HSE06@PBE gives willemite-II trisilicon tetranitride (uniaxial strain ∥ [111]: -0.75%) a computed energy gap of 5.5 eV. As measured, unstrained Si3N4 (amorphous) has a band gap of 5.0 eV (298 K).
PBE0 predicts that wurtzite gallium(III) antimonide [P63mc] (ε_biax = -1% in the (0001) plane) has a computed lowest direct band-gap energy E_dir of 1.566 eV. Experimentally, GaSb (P63mc) has a band gap of 0.84 eV (nanostructure, monochromated valence EELS onset).
rSCAN gives LiPSe2 [C2/m] (remark: doubtful: it includes the strain energy of another functional's geometry) an enthalpy of formation of -0.6 eV atom⁻¹.
PBE+D3(BJ) predicts that SnSSe [P2/m] (uniaxial strain ∥ [001]: +3%) has a cell length a of 5.844 Å, a cell length b of 3.738 Å, a cell parameter along the c axis of 6.685 Å, a mass density of 5.225 g/cm^3, an average nearest-neighbor distance ⟨d_NN⟩ of 2.647 Å and a minimum distance from S to its nearest neighbors of 2.608 Å.
r2SCAN predicts that orthorhombic strontium zirconium trioxide [Pnma] (uniaxial strain ∥ [010]: -3%) has an average electron effective mass of 0.68 m₀.
PET-OMat-S (machine-learned potential) predicts that Ge2SbInTe5 [P3m1] (P3m1 order with 40% unlike pairs) (remark: doubtful: it includes the strain energy of another functional's geometry) has a relative energy vs. the P3m1 ordering with 20% heteroatomic pairs of -2.154 meV per atom.
r2SCAN predicts that Heusler InNi2Ti (ε_biax = +0.75% in the (001) plane) has a computed energy gap of 0.0 eV.
PBEsol predicts that a sheet of GaSe has an ionization energy of 5.9 eV.
PBEsol predicts that aluminium antimonide [Cmcm] (uniaxial strain ∥ [010]: -1.5%) has a cell length a of 5.605 Å, a cell length b of 6.219 Å, a cell parameter along the c axis of 5.229 Å, a mass density of 5.420 g/cm^3, an average nearest-neighbor distance ⟨d_NN⟩ of 2.791 Å and a minimum distance from Sb to its nearest neighbors of 2.791 Å. When unstrained AlSb (cubic, F-43m) is measured, the density is 4.26 g/cm³ (298 K).
GLLB-SC gives 6H-zinc monosulfide an average electron effective mass of 0.20 m₀. As measured, ZnS (phase not stated) has an electron mass of 0.28 m_e (at Γ).
revPBE gives AgAu3O2 (silver gold oxide) [R-3m] (ε_biax = +0.75% in the (0001) plane) a computed energy gap of 0.8 eV.
MACE-MPA-0 (machine-learned potential) predicts that KCu3O2 [R-3m] has a mean atomic volume of 17 A^3/atom.
PBEsol gives CdZnO2 (cadmium zinc oxide) [P3m1] (lattice fixed to that of MgZnO2) (remark: without LO-TO splitting) a highest optical phonon frequency at Γ of 635 cm^-1.
PET-OMAD-S (machine-learned potential) gives Ni3Cu3Sn2 [P-6m2] (+3% shear strain between [11-20] and [1-100]) a strain-induced change in total energy of 1.604 meV per atom and a shear component of the stress tensor of 1.385 GPa.
PET-OMAD-S (machine-learned potential) predicts that GaAl2P2As [P3m1] (ε_biax = -1.5% in the (10-10) plane) has a strain-induced change in total energy of 4.512 meV per atom and an average in-plane stress (σ_xx + σ_yy)/2 (tensile > 0) of -2.288 GPa.
PBE gives AgTe3 (silver telluride) [Im-3m] (+1.5% axial strain along [111] at fixed cross-section) a strain-induced change in total energy of 1.450 meV per atom and an axial stress under uniaxial loading (tensile positive) of 1.028 GPa.
optB88-vdW predicts that PtTe2 [P-3m1] (remark: doubtful) has an average v_F of 5.151 10⁵ m/s.
HSE06 predicts that Si5Ge3 [P-43m] (at 1 gigapascals) has a computed energy gap of 1.0 eV.
WC predicts that Hg2SeTe [R3m] has a G_H of 13.53 GPa, a modulus of elasticity (Hill average) of 37.28 GPa, a c33 of 78.44 GPa, a c44 of 11.54 GPa, a polycrystalline transverse sound velocity of 1.312 km/s and a θ_D from elastic constants of 138.7 K.
PET-OMat-S (machine-learned potential) gives ZrMoN2 (zirconium molybdenum nitride) [P-3m1] (remark: without LO-TO splitting) a highest optical phonon frequency at Γ of 531 cm^-1.
revTPSS gives LaYLu2O6 (lanthanum yttrium lutetium oxide) [Pm] (+2% axial strain along [100] at fixed cross-section) an average electron effective mass of 0.52 m₀.
PBEsol predicts that VIrSi (vanadium iridium silicide) [F-43m] has a bulk modulus K of 218 GPa.
PBE gives intermetallic Pt3Cd4 [C2/m] a minimum distance from Pt to its nearest neighbors of 2.720 Å and a distance from Pt to its farthest first-shell neighbor of 2.866 Å.
PBEsol predicts that Cd5S4Se [R3m] has an enthalpy of formation of -0.6 eV atom⁻¹.